Simulation summary

With DD-PBE0, we obtain for Ba₂OTe [P4/nmm, No. 129] a theoretical band gap of 2.9 eV. When it is measured, the optical gap is 2.93 eV (for light polarised perpendicular to c, at an unstated temperature, by optical absorption, on a thin flake of a single crystal). With HSE06, we obtain for Ir₂PtNi [Cmcm, No. 63] a theoretical band gap of 0.0 eV. Calculations on Ru7Ni [Pmmm] with BEEF-vdW yield a theoretical band gap of 0.0 eV. Calculations on chalcopyrite CuTlTe₂ (applied [100]–[001] shear of +3.38%) with PBEsol yield a theoretical band gap of 0.0 eV. Experiment gives unstrained CuTlTe2 (phase not stated) a band gap of 0.9 eV. With LDA, we obtain for V3W2 [C2/m] a theoretical band gap of 0.0 eV. Calculations on MnInSi [Pnma, No. 62] (in the MnAlSi lattice) with optB88-vdW yield a theoretical band gap of 0.3 eV. With HSE06, we obtain for LiBi₄Nb₃O₁₄ [C2/c, No. 15] (applied [001]–[010] shear of +3%) a theoretical band gap of 4.1 eV. As measured, unstrained LiBi4Nb3O14 (C2/c) has a band gap of 3.0 eV. With PBEsol, we obtain for NbV₂O₆ [P4₂/mnm, No. 136] (in the NbMo₂O₆ lattice) a theoretical band gap of 0.0 eV.